## Si2CGe [Pm], neutral C vacancy (next to 3 Ge and 1 Si), 32-atom cell
PBE results
density of states within about 0.4 eV of the Fermi energy: 0.155 states/eV per atom

## WAl12 [Im-3], (001) surface, 3.8 Å film
PBEsol results
density of states within about 0.2 eV of the Fermi energy: 0.567 states/eV per atom

## In4Sb3As [P-43m]
RPBE+D3 results
remark: doubtful
frequency of the highest optical mode at Γ in the computed cell: 181.4 1/cm

## barium lead titanium oxide (Ba3PbTi4O12) [I4mm]
PBE+U results
remark: doubtful: it includes the strain energy of another functional's geometry
excess enthalpy over a mechanical mixture of P4mm PbTiO3 and P4mm BaTiO3: 4.356 meV atom⁻¹

## GeSiC2 [P3m1], arsenic-on-carbon substitution (AsC) (next to 3 Si), substitution level 1/18
PBE+D3(BJ) results
remark: doubtful
substitutional energy: 1.6 eV

## Mg3STe2 [P3m1]
r2SCAN results
remark: doubtful: it includes the strain energy of another functional's geometry
formation energy: -1.2 eV/atom

## PtPdSn8 [C222]
PBE results
formation energy: -0.2 eV/atom

## γ-CuTi [P4/nmm], (001) facet, 17.5 Å thick
PBE results
remark: doubtful: it includes the strain energy of another functional's geometry
surface energy σ: 2.5 J m-2

## niobium phosphide (NbP) [I4_1md], (110) facet, 14.2 Å thick
PBE results
ionization potential: 3.9 eV

## B3PAsSb [P3m1], (11-20) facet, 6.8 Å thick
WC results
remark: doubtful: it includes the strain energy of another functional's geometry
surface energy σ: 1.4 J m-2

## WMoO6 [P4cc], Nb substituting for Mo, 1 in 4
PBE results
substitutional energy: -0.7 eV

## cadmium zinc sulfide (CdZnS2) [R3m], (11-20) facet, 5.9 Å thick
PBE results
remark: doubtful: it includes the strain energy of another functional's geometry
surface energy σ: 0.5 J m-2

## Cs3OCl [Pnma], (010) surface, 4.5 Å film
PBE results
average nearest-neighbor distance: 2.801 Å
extent of the slab's atomic coordinates along the surface normal: 3.604 Å
minimum atomic pair distance r_min: 2.592 Å

## Ge3Si [R3m], Al substituting for Ge (next to 4 Ge), 1 in 48
r2SCAN results
substitutional energy: 0.3 eV

## Cr2In intermetallic [I4/mmm], (110) facet, 4.3 Å thick
PBEsol results
surface energy σ: 1.5 J m-2

## Mg2CdZnO4 [P4mm], (110) surface, 11.0 Å film
PBEsol results
E_vac − E_CBM: 3.6 eV

## Nb4P4Se3S [C2]
r2SCAN results
density of states within about 0.4 eV of the Fermi energy: 0.446 states/eV per atom

## sulvanite-type copper vanadium selenide, tellurium-on-selenium substitution (Te_Se), substitution level 1/16
r²SCAN+rVV10 results
computed widest DOS gap near the Fermi level E_F: 0.925 eV
computed ε(lowest unoccupied) − ε(highest occupied): 0.925 eV

## scandium tantalum germanide (ScTaGe4) [F222], (110) facet, 4.5 Å thick
LDA results
density of states within about 0.2 eV of the Fermi energy: 0.494 states/eV per atom

## Bi4S3Te3 [C2/m]
LDA results
remark: doubtful: the gap is so narrow that the bands may be crossed or inverted
computed band gap: 0.1 eV
lab value: Bi2Te1.5S1.5 (alloy, R-3m): band gap 0.2 eV (ARPES at 10-80 K)

## magnesium plumbide (Mg2Pb), (110)-oriented slab, approximately 10 Å thick, with Cd on the outermost Pb sites
r2SCAN results
E_vac − E_F: 3.8 eV

## magnesium zinc sulfide (MgZn3S4) [Pmn2_1], (100) facet, 7.7 Å thick
PBE+D3(BJ) results
E_vac − E_CBM: 2.9 eV

## alpha-copper indium diselenide, lead-on-copper substitution (PbCu), Pb doping level: 12.5%
PBE results
computed ε(lowest unoccupied) − ε(highest occupied): 0.000 eV

## MgIn3 intermetallic [Pm-3m], zinc-on-magnesium substitution (ZnMg), substitution level 1/8
PBE results
substitutional energy: 0.5 eV